Calculated properties

cubic CaCu3Ge4O12 in #204 | B3LYP | shear modulus (VRH average): 132.3 GPa | Hill-averaged Young's modulus: 329.9 GPa | C11: 397.6 GPa | C12: 127.2 GPa | C44: 130.4 GPa | maximum local spin moment: 0.723 μB [experiment: ordered moment = 1.1 μB (polycrystal, for Cu, 5 K, SQUID saturation magnetization per Cu)]
Ti7Fe5Co in Cm | SevenNet-0 (machine-learned potential) | shear modulus (VRH average): 28.66 GPa | Hill-averaged Young's modulus: 79.70 GPa | highest Gamma-point phonon wavenumber of the calculated cell: 292.9 cm⁻¹ | excess enthalpy over a mechanical mixture of R-3m Ti7Co6 and R-3m Ti7Fe6: -3.125 meV atom⁻¹ | ν_H: 0.391 | polycrystalline longitudinal sound velocity: 4.997 km s⁻¹
CoCu2Al4 in Cm | MACE-MPA-0 (machine-learned potential) | shear modulus (VRH average): 42.45 GPa | Hill-averaged Young's modulus: 113.5 GPa | ν_H: 0.337 | polycrystalline longitudinal sound velocity: 5.776 km s⁻¹ | polycrystalline transverse sound velocity: 2.867 km s⁻¹ | θ_D from the mean sound velocity: 402.3 K
tetragonal iron indium selenide (FeIn2Se4) in #121 | PET-OMat-S (machine-learned potential) | shear modulus (VRH average): 15.11 GPa | Hill-averaged Young's modulus: 38.16 GPa | C11: 39.81 GPa | C12: 21.00 GPa | C13: 20.98 GPa | C33: 35.92 GPa
rhombohedral NbSe2H in #160 | HSE06+D3 | shear modulus (VRH average): 32.40 GPa | Hill-averaged Young's modulus: 79.27 GPa | ν_H: 0.223
orthorhombic rubidium silver oxide (RbAgO2) in #63 | r2SCAN | shear modulus (VRH average): 13.97 GPa | Hill-averaged Young's modulus: 36.55 GPa | ν_H: 0.309 | polycrystalline longitudinal sound velocity: 3.377 km s⁻¹ | polycrystalline transverse sound velocity: 1.777 km s⁻¹ | θ_D from the mean sound velocity: 213.9 K
rhombohedral Co-Pt-Pd compound CoPt2Pd in #166 | EAM (force field) | shear modulus (VRH average): 66.91 GPa | Hill-averaged Young's modulus: 184.5 GPa | C11: 381.0 GPa | C12: 220.7 GPa | C13: 191.5 GPa | C33: 327.8 GPa
orthorhombic La4HF3Cl8 in #44 | rVV10 | shear modulus (VRH average): 16.68 GPa | Hill-averaged Young's modulus: 42.74 GPa | highest Gamma-point phonon wavenumber of the calculated cell: 1071 cm⁻¹ | excess enthalpy over a mechanical mixture of P63/mmc LaHCl2 and P63/mmc LaFCl2: 2.266 meV atom⁻¹ | ν_H: 0.281
rhombohedral osmium ruthenium arsenide (OsRu8As6) in #148 | SevenNet-0 (machine-learned potential) | shear modulus (VRH average): 21.54 GPa | Hill-averaged Young's modulus: 62.13 GPa | highest Gamma-point phonon wavenumber of the calculated cell: 224.4 cm⁻¹ | excess enthalpy over a mechanical mixture of P-3m1 Ru3As2 and P-3m1 Os3As2: -4.953 meV atom⁻¹ | ν_H: 0.442 | polycrystalline longitudinal sound velocity: 4.530 km s⁻¹
tetragonal ordered Hg0.6Zn0.4Te in #119 | PBEsol | shear modulus (VRH average): 17.06 GPa | Hill-averaged Young's modulus: 45.42 GPa | C11: 71.56 GPa | C12: 25.02 GPa | C13: 38.07 GPa | C33: 58.89 GPa
tetragonal Mn-Fe-Ni compound MnFe2Ni in #139 | PET-OMat-S (machine-learned potential) | shear modulus (VRH average): 84.02 GPa | Hill-averaged Young's modulus: 214.3 GPa | C11: 222.2 GPa | C12: 138.9 GPa | C13: 124.8 GPa | C33: 212.3 GPa
hexagonal Ba-Pt-Au compound BaPt2Au3 in #191 | PET-OMAD-S (machine-learned potential) | shear modulus (VRH average): 44.72 GPa | Hill-averaged Young's modulus: 119.3 GPa | C11: 149.8 GPa | C12: 85.27 GPa | C13: 101.8 GPa | C33: 236.9 GPa
open-framework Si (Si24) in Cmcm | PET-OMat-S (machine-learned potential) | shear modulus (VRH average): 45.24 GPa | Hill-averaged Young's modulus: 113.0 GPa | ν_H: 0.248 | calculated Vickers hardness (empirical relation): 6.832 GPa | polycrystalline longitudinal sound velocity: 7.989 km s⁻¹ | polycrystalline transverse sound velocity: 4.622 km s⁻¹ [experiment: Si (Fd-3m): shear modulus = 64.1 GPa, Young's modulus = 165 GPa, Poisson's ratio = 0.28 (298 K), longitudinal speed of sound = 8.47 km/s, transverse speed of sound = 5.33 km/s; Si (diamond, Fd-3m): Knoop hardness = 1150 kgf/mm² (300 K)]
WMoS3Te in Pm | PET-OMat-S+D3(BJ) (machine-learned potential) | shear modulus (VRH average): 31.66 GPa | Hill-averaged Young's modulus: 79.55 GPa | ν_H: 0.257
tetragonal Ca2PoTe in #123 | PET-MAD-S 1.6 (machine-learned potential) | shear modulus (VRH average): 25.94 GPa | Hill-averaged Young's modulus: 63.83 GPa | excess enthalpy over a mechanical mixture of Fm-3m CaPo and Fm-3m CaTe: 3.502 meV atom⁻¹ | ν_H: 0.231 | polycrystalline longitudinal sound velocity: 3.791 km s⁻¹ | polycrystalline transverse sound velocity: 2.244 km s⁻¹
Fe4Pt3Ni in C2/m | SevenNet-0 (machine-learned potential) | shear modulus (VRH average): 33.54 GPa | Hill-averaged Young's modulus: 90.59 GPa | ν_H: 0.351
HgBiAs in R3m | PET-OMAD-S (machine-learned potential) | shear modulus (VRH average): 9.81 GPa | Hill-averaged Young's modulus: 26.01 GPa | C11: 41.92 GPa | C12: 23.88 GPa | C13: 16.61 GPa | C33: 31.64 GPa
Cs2KRbMg2Cd2Sb4 in Fmm2 | MACE-MPA-0 (machine-learned potential) | shear modulus (VRH average): 11.06 GPa | Hill-averaged Young's modulus: 27.75 GPa | highest Gamma-point phonon wavenumber of the calculated cell: 197.2 cm⁻¹ | excess enthalpy over a mechanical mixture of Pmm2 CsRbMgCdSb2 and Pmm2 CsKMgCdSb2: -0.368 meV atom⁻¹ | ν_H: 0.255 | polycrystalline longitudinal sound velocity: 2.769 km s⁻¹
tetragonal ordered In0.2Al0.8N in #82 | PBEsol | shear modulus (VRH average): 102.6 GPa | Hill-averaged Young's modulus: 260.0 GPa | C11: 295.7 GPa | C12: 113.2 GPa | C13: 147.8 GPa
monoclinic Ba-Pt-Ag compound Ba4PtAg2 in #12 | MACE-MPA-0 (machine-learned potential) | shear modulus (VRH average): 9.87 GPa | Hill-averaged Young's modulus: 25.05 GPa | ν_H: 0.269 | polycrystalline longitudinal sound velocity: 2.366 km s⁻¹ | polycrystalline transverse sound velocity: 1.331 km s⁻¹ | θ_D from the mean sound velocity: 128.0 K
monoclinic barium strontium sulfide (BaSr2S3) in #15 | HSE06 | shear modulus (VRH average): 30.65 GPa | Hill-averaged Young's modulus: 75.93 GPa | ν_H: 0.239 | polycrystalline longitudinal sound velocity: 4.809 km s⁻¹ | polycrystalline transverse sound velocity: 2.818 km s⁻¹ | θ_D from the mean sound velocity: 301.7 K
orthorhombic Mn-Co-Ni-Pt compound MnCo2NiPt4 in #42 | MACE-MPA-0 (machine-learned potential) | shear modulus (VRH average): 71.24 GPa | Hill-averaged Young's modulus: 191.5 GPa | highest Gamma-point phonon wavenumber of the calculated cell: 220.2 cm⁻¹ | excess enthalpy over a mechanical mixture of Fmm2 MnCo2Ni5 and Fmm2 MnCo2Pt5: -32.61 meV atom⁻¹ | ν_H: 0.344 | polycrystalline longitudinal sound velocity: 4.450 km s⁻¹
tetragonal Ba-Pd-Ga compound BaPd3Ga4 in #123 | PET-MAD-S 1.6 (machine-learned potential) | shear modulus (VRH average): 20.86 GPa | Hill-averaged Young's modulus: 57.51 GPa | C11: 116.3 GPa | C12: 48.15 GPa | C13: 67.33 GPa | C33: 114.0 GPa
tetragonal W-Mo compound W6Mo in #139 | EAM (force field) | shear modulus (VRH average): 152.1 GPa | Hill-averaged Young's modulus: 390.2 GPa | C11: 501.7 GPa | C12: 197.7 GPa | C13: 198.1 GPa | C33: 502.8 GPa